DFT results

A15 Mo3Al in Pm-3n / r2SCAN meta-GGA / volume 15.2 Å³/atom
tetragonal HfInN2 in P4/nmm, SL with (m, n) = (4, 4) / HSE06 hybrid DFT (remark: doubtful: it includes the strain energy of another functional's geometry) / energy of formation -0.70 eV/atom
monoclinic LuScNAs in P21/m, SL with (m, n) = (2, 2) / r2SCAN meta-GGA / density 7.725 g/cm³ / mean distance to the nearest neighbour 2.464 Å / lattice constant a 7.343 Å / lattice constant b 3.539 Å / lattice constant c 10.23 Å / β of the conventional cell 92.75 °
monoclinic manganese tungsten oxide in P2/c / r2SCAN+rVV10 (remark: not the ground state) / energy of formation -2.35 eV/atom; vs experimental value: formation enthalpy = -2.254 eV/atom (monoclinic, 298 K)
LaYAl2O6 in P4/mmm, 1 + 1 superlattice / r2SCAN meta-GGA / energy of formation -3.63 eV/atom
hexagonal AgPtB in P-6m2, SL with (m, n) = (2, 2) / vdW-DF3-opt1 / volume 13.2 Å³/atom
orthorhombic Ga4Se4TeS in Pmm2, SL with (m, n) = (2, 2) / SevenNet-0 (machine-learned potential) / shear modulus (Hill average) 11.90 GPa / Young's modulus (Hill average) 29.88 GPa / Poisson's ratio (Hill average) 0.255 / longitudinal speed of sound in a polycrystal 2.920 km/s / transverse speed of sound in a polycrystal 1.674 km/s / elastic Debye temperature 179.2 K
Sc3InS6 in R3 / rSCAN / calculated band gap 1.79 eV
ZrNbVMn in Pmma, 2 + 2 superlattice / DFT (PBEsol) / calculated band gap 0.00 eV
tetragonal ZrTa2N in P4/nmm / DFT-LDA / reflectance at 589 nm 53.38 % / refractive index at 589 nm 2.460 / extinction coefficient at 589 nm 3.022 / refractive index at 193 nm 1.583 / extinction coefficient at 193 nm 2.293
orthorhombic BST 50/50 in Pmm2, SL with (m, n) = (2, 2) / SevenNet-l3i5 (machine-learned potential) / volume 12.9 Å³/atom
IrRhGe2 in Pmc21, 1 + 1 superlattice / vdW-DF-C09 / calculated band gap 0.00 eV
TaMoCr2C2 in Pm / AM05 / calculated band gap 0.00 eV
orthorhombic LaDyCo4B2C2 in Amm2, SL with (m, n) = (1, 1) / DFT (PBEsol) (remark: not the ground state) / density of states within about 0.4 eV of the Fermi level 0.826 states/eV per atom / spin polarisation near the Fermi level -51.48 % / largest spin moment on one atom 4.677 μB
tetragonal ErPdAsP in P4/nmm / MS1 (remark: doubtful: it includes the strain energy of another functional's geometry) / energy of formation -1.02 eV/atom
tetragonal LaVO4 in I41/amd / DFT (PBEsol) / calculated band gap 3.00 eV; vs experimental value: LaVO4 (P21/c): optical gap = 3.4 eV (roughly, from a Tauc plot that assumes an indirect gap, at room temperature, by diffuse reflectance, on a polycrystal)
tetragonal Zr2MnZn in P4/mmm / PBEsol+DMFT / largest lasting moment of a d shell in the paramagnet 0.333 μB / largest instantaneous moment of a d shell 1.862 μB / mass enhancement of the quasiparticles 1.177
tetragonal Pt4Ag2InGa in P4/mmm, SL with (m, n) = (2, 2) / r2SCAN meta-GGA / density 15.18 g/cm³ / mean distance to the nearest neighbour 2.748 Å / lattice constant a 2.944 Å / lattice constant c 29.79 Å / mean distance from Ga to its 12 nearest neighbours 2.720 Å / mean distance from In to its 12 nearest neighbours 2.848 Å
CuNiO2 in P-4m2, 2 + 2 superlattice / PBEsol+U / density of states within about 0.4 eV of the Fermi level 0.389 states/eV per atom
Ca2PdIrIn in Pmmm, 1 + 1 superlattice / PET-OMAD-S (machine-learned potential) / bulk modulus 76 GPa
tetragonal HfTiInGa in P4mm / DFT (PBEsol) / energy of formation -0.36 eV/atom
rhombohedral WPd2Cd in R-3m / PBEsol+DMFT / largest lasting moment of a d shell in the paramagnet 0.019 μB / largest instantaneous moment of a d shell 0.690 μB / mass enhancement of the quasiparticles 1.016
orthorhombic MgGeSbAs in I212121, SL with (m, n) = (1, 1) / DFT (PBEsol) (remark: doubtful: the gap is so narrow that the bands may be inverted) / mean electron mass 0.04 m_e
tetragonal Mo4IrRhCo2 in P4/nmm, SL with (m, n) = (2, 2) / DFT-LDA (remark: doubtful: it includes the strain energy of another functional's geometry) / energy of formation -0.14 eV/atom
cubic NbVCr4 in F-43m, SL with (m, n) = (1, 1) / SevenNet-l3i5 (machine-learned potential) / shear modulus (Hill average) 43.90 GPa / Young's modulus (Hill average) 122.0 GPa / highest zone-centre vibration of the computed cell 411.7 cm⁻¹ / Poisson's ratio (Hill average) 0.389 / longitudinal speed of sound in a polycrystal 5.681 km/s / transverse speed of sound in a polycrystal 2.421 km/s
cubic niobium-three-tin / TM (remark: doubtful: it includes the strain energy of another functional's geometry) / energy of formation -0.31 eV/atom; vs experimental value: NbSn0.3333 (alloy, Pm-3n): formation enthalpy = -21.59 kJ/mol, or -0.1678 eV/atom (298 K, Knudsen effusion mass spectrometry at high temperature)
orthorhombic Mg2TiGeO6 in Amm2, SL with (m, n) = (2, 2) / DFT (PBEsol) / hole mass (harmonic mean over directions) 0.933 m_e
cubic magnesium methanide in Fm-3m / DFT-LDA / shear modulus (Hill average) 89.87 GPa / Young's modulus (Hill average) 208.7 GPa / elastic constant C11 301.6 GPa / elastic constant C12 3.31 GPa / elastic constant C44 63.22 GPa / Poisson's ratio (Hill average) 0.161
Sn2Ge2SeSTe2 in Pm, 1 + 1 superlattice / HSE06 hybrid DFT / mean distance from Se to its 6 nearest neighbours 2.954 Å / mean distance from S to its 6 nearest neighbours 2.929 Å
rhombohedral Ni5CuIn2 in R-3m / DFT (PBEsol) / energy of formation -0.05 eV/atom
tetragonal Ta2WAl in P4/mmm / MS-B86bl / density of states within about 0.4 eV of the Fermi level 0.567 states/eV per atom
orthorhombic CoPdGe2 in Pmc21, SL with (m, n) = (1, 1) / HSE06 hybrid DFT (remark: doubtful: it includes the strain energy of another functional's geometry) / energy of formation -0.28 eV/atom